{"formula": "TiO2:Bi (rutile, 2 Bi_Ti + 1 V_O in 12 f.u.)", "case": "most stable of the arrangements considered, mechanically free, symmetry Pm", "xc": "HSE06 on r2SCAN+rVV10 geometries", "remark": "not checked against measurements; the rutile cell is partly reconstructed; the rutile cell can't hold a distortion that may lower it; its symmetry isn't settled", "calculated VBM–CBM gap [eV]": 3.48}
{"formula": "a free-standing (100) film of 6 cation layers cut from monoclinic (P21/c) HfO2", "case": "with 2 H2O taken up on each face per 27 Å² cell", "xc": "r2SCAN+rVV10", "remark": "not checked against measurements", "E_rel w.r.t. monoclinic P21/c bulk and H2O(g) at 0 K [meV per cation]": -23.7}
{"formula": "cubic Y2O3", "sg": "Ia-3", "case": "Ti on Y's site, on the 8a site with 6 O neighbours at a mean 2.28 Å", "xc": "r2SCAN with HSE06 band edges", "remark": "less sure for a partly filled d or f shell; the carriers may be the host's own; a charge may not be stable; the host's gap may be too narrow; this method missed its lab check", "acceptor ionization energy (0/-) [eV]": 5.26, "transition level ε(0/-) measured down from the CBM [eV]": 0.39}
{"formula": "reaction Ir(cod)(Cp)* + H* → Ir(cod)* + CpH* on Ir(211)", "case": "cod: 1,5-cyclooctadiene", "xc": "harmonic transition-state theory on rev-vdW-DF2", "remark": "this method missed its lab check on barriers; the path may rise further; only an estimate, as no saddle converged", "log10 of the forward rate constant in s⁻¹ at 200 °C, per site at unit coverages": 1.2, "log10 of the forward rate constant in s⁻¹ at 300 °C, per site at unit coverages": 3.2, "log10 of the forward rate constant in s⁻¹ at 400 °C, per site at unit coverages": 4.6, "log10 of the reverse rate constant in s⁻¹ at 300 °C, per site at unit coverages": -25.7}
{"formula": "orthorhombic BaSi", "sg": "Cmcm", "case": "axis convention c < a < b", "observed": "a = 5.028, b = 11.929, c = 4.131 Å (diffraction, on the paper's own axes)", "xc": "RPBE", "a-axis lattice constant [Å]": 5.079, "cell parameter along the b axis [Å]": 12.318, "c lattice constant [Å]": 4.196}
{"formula": "low-density amorphous InGaZnO4 (5.53 g/cm³)", "case": "Zn atom (bonded to 4 O; 3.75 Å from the defect) at interstitial H (charge -1; as a hydroxyl; nearest metals Ga at 2.6 Å, Ga at 2.7 Å, Zn at 2.8 Å, In at 2.9 Å and In at 3.0 Å)", "xc": "DFT-r2SCAN", "remark": "such values missed their lab check; a learned potential made the glass; metals trap two of the electrons, and in HSE06 such forms are almost never as stable as charge +1; includes a lasting rearrangement of the glass", "C_Q (e²qQ/h) of ⁶⁷Zn [MHz]": 45.3, "asymmetry ηQ of the quadrupole coupling tensor": 0.65}
{"formula": "(CH3)2NNH2 adsorbed on Mo/N-terminated β-Mo2N(001)", "xc": "rev-vdW-DF2", "ΔZPVE on adsorption [eV]": 0.07, "q_Bader(ads) [e]": 0.04, "ΔWF on adsorption, 1.08 nm² per adsorbate [eV]": -1.18, "harmonic ν_max of the adsorbate [cm-1]": 3353}
{"formula": "monoclinic P21/c HfO2 with 9.38% cation-site Pb doping and 4.69% of O sites vacant for charge compensation", "case": "fully relaxed, single Hf29Pb3O61 SQS", "xc": "DFT (LDA)", "remark": "not checked against measurements", "smallest pseudocubic lattice constant [Å]": 5.012, "intermediate pseudocubic lattice parameter [Å]": 5.184, "max(apc, bpc, cpc) [Å]": 5.227}
{"formula": "polar orthorhombic (Pca21) Hf0.5Zr0.5O2 with Gd on 6.25% of the cation sites, Ti on 3.12% of the cation sites and compensating vacancies on 1.56% of the O sites", "case": "stress-free, one quasi-random Zr15Hf14Gd2TiO63 cell, uniform polarization reversal through the tetragonal structure", "xc": "HSE06 on r2SCAN+rVV10 geometries", "remark": "4f levels left out", "calculated VBM–CBM gap (at the transition state) [eV]": 4.51}
{"formula": "NH2/NH-terminated amorphous Si3N4 (4.3 NH2/nm², 4.3 NH/nm²)", "case": "reaction NH2* + EtOH → OEt* + NH3 (EtOH = ethanol), 10 Pa gas pressure, 1.16 nm² cell", "xc": "transition-state theory on optB88-vdW//r2SCAN+rVV10", "remark": "r2SCAN+rVV10 missed its lab check on sticking probabilities; its edge-sharing tetrahedra may be unusually reactive; one patch of a glass that a learned potential made; the slab has a lower form; with estimated vibrations", "log10 of the net rate per site in s⁻¹ at 150 °C, ignoring competing reactions": -10.0, "log10 of the net rate per site in s⁻¹ at 250 °C, ignoring competing reactions": -8.4, "log10 of the net rate per site in s⁻¹ at 350 °C, ignoring competing reactions": -7.3, "log10 of the net rate per site in s⁻¹ at 450 °C, ignoring competing reactions": -6.4}
{"formula": "reaction Rh(EtCp)(chd)(g) + 13 O2(g) → Rh(s) + 13 CO2(g) + 17/2 H2(g)", "case": "chd: 1,3-cyclohexadiene", "xc": "CCSD(T) with measured sublimation enthalpies", "ΔHr at 298 K [eV]": -55.09}
{"formula": "monoclinic (P21/c) ZrO2 with Ce on 3.12% of the cation sites", "case": "stress-free, one quasi-random Zr31CeO64 cell", "xc": "DFT-HSE06", "remark": "not checked against measurements", "calculated VBM–CBM gap (counting any defect levels) [eV]": 4.23}
{"formula": "reaction 3 Mo(CO)6(g) + 2 Si2Cl6(g) → Mo3Si(s) + 3 SiCl4(g) + 18 CO(g)", "xc": "rev-vdW-DF2", "remark": "this method missed its lab check, putting depositions too far uphill", "reaction energy without zero-point or thermal corrections [eV]": 13.82, "ΔrG at 200 °C, pi = 1 bar for every gas [eV]": 2.03, "ΔrG at 300 °C, pi = 1 bar for every gas [eV]": -0.20, "ΔrG at 400 °C, pi = 1 bar for every gas [eV]": -2.40}
{"formula": "bilayer of α-In2Se3 (fourfold side up) on α-In2Se3 (fourfold side down) in AbBcA AcBbA stacking", "case": "with -1% biaxial strain applied, stacking notation starts at the bottom, capitals mark anions", "xc": "r2SCAN+rVV10", "remark": "not checked against measurements; a layer's own planes slip at some shifts, so it may keep its form only by symmetry", "total energy minus that of the AbBcA BaCcB-stacked structure [meV per unit cell]": 94.67, "distance from the top atomic plane of the lower layer to the bottom atomic plane of the upper layer [Å]": 3.880}
{"formula": "splitting of chemisorbed CH2NH into adsorbed CH2N and a hydrogen adatom on Si-terminated NbSi2(10-12)", "xc": "harmonic transition-state theory on rev-vdW-DF2", "remark": "this method missed its lab check on barriers; the surface itself rearranges", "log10(k1/s⁻¹), forward step, T = 200 °C": 5.7, "log10(k1/s⁻¹), forward step, T = 300 °C": 7.0, "log10(k1/s⁻¹), forward step, T = 400 °C": 8.0, "log10 of the reverse rate constant in s⁻¹ at 300 °C, per site at unit coverages": 1.9, "base-10 logarithm of the reactive sticking coefficient at 300 °C": 0.0}
{"formula": "an isolated pair of neutral Br and Sn atoms", "case": "lowest electronic state found, spin-unrestricted", "xc": "scalar-relativistic r2SCAN", "⟨S²⟩ at 0.3 Å": 3.75, "⟨S²⟩ at 0.35 Å": 0.76, "⟨S²⟩ at 0.4 Å": 0.75, "⟨S²⟩ at 0.45 Å": 1.75, "⟨S²⟩ at 0.5 Å": 3.84, "⟨S²⟩ at 0.6 Å": 0.75}
{"formula": "Al(C2H5)Cl* dissociation into AlCl* and C2H5* on the Al-terminated θ-CuAl2(001) surface", "xc": "rev-vdW-DF2", "remark": "this method puts whole depositions too far uphill", "energy change of the surface reaction, each species adsorbed on its own [eV]": 0.28}
{"formula": "GaEt3 adsorbed on a free monolayer of MoS2", "case": "molecularly adsorbed at 0.72 per nm²", "xc": "r2SCAN+rVV10", "closest nonbonded contact between adsorbate Ga and surface S [Å]": 3.16}
{"formula": "bare Co(0001)", "case": "reaction hexyne → C6H9* + H* (by C-H scission; hexyne = 3-hexyne), 0.84 nm² cell", "xc": "optB88-vdW//r2SCAN+rVV10", "remark": "not checked against measurements", "ΔE, separated reactants → adsorbed products, annealed surface [eV]": -2.61}
{"formula": "(0001)-oriented wurtzite AlN between short-circuited (110)-oriented RhAl electrodes", "case": "film thickness 8 cation planes, CsCl-structured RhAl strained in-plane to match the film, atomically sharp interfaces, single-domain state", "xc": "LDA on r2SCAN+rVV10 geometries", "remark": "not checked against measurements; the electrode is strained by up to 6.4%; sensitive to the k-mesh", "normal component of the electric field within the film (negative if directed against the polarisation) [MV/cm]": -1.1}
{"formula": "dimerized Si(100)-(2×1) with one terminal Si-F bond per dimer atom", "case": "etch step (*Si)CF3 + F2(g) → *SiF + CF4(g) (F2 breaking the last C-Si back bond; once the site has reacted with 2 F2; C in place of the reacting Si atom), lateral cell size: 1.18 nm²", "xc": "r2SCAN+rVV10", "remark": "may include the relief of strain in an etched pit", "newly formed Si–F bond distance in the product state [Å]": 1.61}
{"formula": "bare RuAl(110)", "case": "Cl atom (bonded to B) of intact adsorbed BCl3, coverage 1.00 per nm²", "xc": "r2SCAN on r2SCAN+rVV10 geometries", "remark": "at best metastable, as a reacted form is lower", "atoms-in-molecules (AIM) charge on Cl in the ground state [e]": -0.69}
{"formula": "interstitial H in a stack of orthorhombic Hf0.5Zr0.5O2 between W(001) electrodes with 6.0 more O per nm²", "case": "N = 7.5×10¹³ cm⁻², 0.9 Å from the electrode's outermost plane at interface 2", "xc": "DFT-r2SCAN", "remark": "one site in one model; only its sign was checked against measurements", "change in electron barrier height, ΔΦB,n (positive = higher EWF) [eV]": 0.10}
{"formula": "gas-phase dissociative ionization e⁻ + SeH(NEtMe) → Se(NEtMe) + H⁺ + 2 e⁻", "xc": "PBE0-D3(BJ)//ωB97X-D3(BJ)", "remark": "not checked against measurements", "reaction threshold energy from thermochemistry at 0 K [eV]": 16.25}
{"formula": "Si(NH2)2F-NHSiH3 + H3O⁺ acid hydrolysis reaction in water (Si–N cleavage, silicon nitride cluster model)", "case": "2 additional explicit water molecules, 1 M etchant, associative mechanism", "xc": "ωB97M-V/C-PCM//B3LYP-D4", "remark": "this method missed its lab check; the change with temperature is unreliable; probably overstates the barrier, as another protonated group would leave first; another path, with a much lower barrier, may be taken instead; ωB97M-V's Si-N barriers are far below those from measured etch rates", "common logarithm of the transition-state theory (TST) rate per bond per second in 1 molar etchant at 80 °C": 5.8, "common logarithm of the transition-state theory (TST) rate per bond per second in 1 molar etchant at 160 °C": 6.7}
{"formula": "gaseous GeH(GeH3)⁻", "case": "doublet, anion of: (germyl)hydridogermanium", "xc": "ωB97X-D3(BJ)", "central-atom Hirshfeld charge q(Ge) [e]": -0.45, "Hirshfeld (stockholder) charge of the terminal H directly attached to the central Ge [e]": -0.15, "Hirshfeld charge on the germyl ligand [e]": -0.40, "Hirshfeld spin population on the central Ge atom": 0.83, "Hirshfeld Nα − Nβ for the terminal H on the central Ge": 0.03, "Hirshfeld spin population on the germyl ligand": 0.14}
{"formula": "Ne–Br pair (neutral atoms, isolated)", "case": "lowest-energy state found, separate α and β spatial orbitals", "xc": "scalar-relativistic r2SCAN", "⟨S²⟩ at 0.45 Å": 0.75, "⟨S²⟩ at 0.5 Å": 0.75, "⟨S²⟩ at 0.6 Å": 0.76, "⟨S²⟩ at 0.7 Å": 0.76, "⟨S²⟩ at 0.8 Å": 0.75, "⟨S²⟩ at 0.9 Å": 0.75}
{"formula": "H-covered Si(001)-2×1, with its top two layers of Ge", "case": "reaction H* + H* → H2(g) (recombinative desorption) at neighbouring atoms of two dimers in one row (Ge-H and Ge-H), 2.36 nm² simulation cell", "xc": "HSE06-D3(BJ)//r2SCAN+rVV10 with a ωB97M-V cluster correction", "remark": "r2SCAN+rVV10 missed its lab check on barriers", "overall energy barrier including desorption (largest rise from any state to a later one) [eV]": 1.86}
{"formula": "monoclinic ZrO2", "sg": "P21/c", "case": "Fe on Zr's site, charge 0, spin 2, about C1 symmetry, nucleus: Zr with 7 O at 2.04 to 2.27 Å, 3.15 Å from the atom with the most spin", "xc": "DFT-HSE06", "remark": "hardly checked against measurements for such a metal; the ground state is unsure; the isotropic part is numerically unsure by about 3 MHz; the isotropic part lacks core polarization", "smallest-magnitude principal value of the ⁹¹Zr hyperfine tensor [MHz]": -2.70, "A(⁹¹Zr) principal value (middle in magnitude) [MHz]": -3.45, "zirconium-91 principal hyperfine coupling (largest in magnitude) [MHz]": -5.05}
{"formula": "gas-phase dissociative ionization e⁻ + GaF3(NHMe2) → GaF2(NHMe2)⁺ + F + 2 e⁻", "xc": "ωB97M-V//ωB97X-D3(BJ)", "remark": "not checked against measurements", "reaction threshold energy from thermochemistry at 0 K [eV]": 12.46}
{"formula": "interstitial hydrogen just below the silicon-terminated (011) surface of IrSi", "case": "axes b < a < c, the most weakly bound atom of an adsorbed layer of 10.2 H atoms/nm² (8 per cell), with the others left on the surface, most stable site 2.15 to 4.3 Å deep", "xc": "rev-vdW-DF2", "remark": "a whole plane shifted sideways, so it may depend on the slab's size", "H z-coordinate relative to the top atoms of the clean slab (positive towards vacuum) [Å]": -4.55, "nearest-neighbor H–Ir distance [Å]": 1.84, "nearest-neighbor H–Si distance [Å]": 2.24, "r(H···H) to the closest other H in the layer [Å]": 5.46, "Bader charge of the hydrogen atom [e]": -0.04}
{"formula": "first transition state in the aqueous oxidation of the Ge-H bond of Ge(SiH3)2F-H (a cluster model of SiGe) by H2O2", "case": "3 further explicit waters, etchant at 1 mol/L, multistep oxidation; at this point: Ge-O forms and 2 H transfers", "xc": "B3LYP-D4/C-PCM", "Ge–H distance to the leaving group [Å]": 1.543, "imaginary frequency (absolute value) [cm-1]": 354, "d(Ge–O) of the forming bond [Å]": 2.132, "angle of the bond being formed to the leaving-group bond [°]": 87}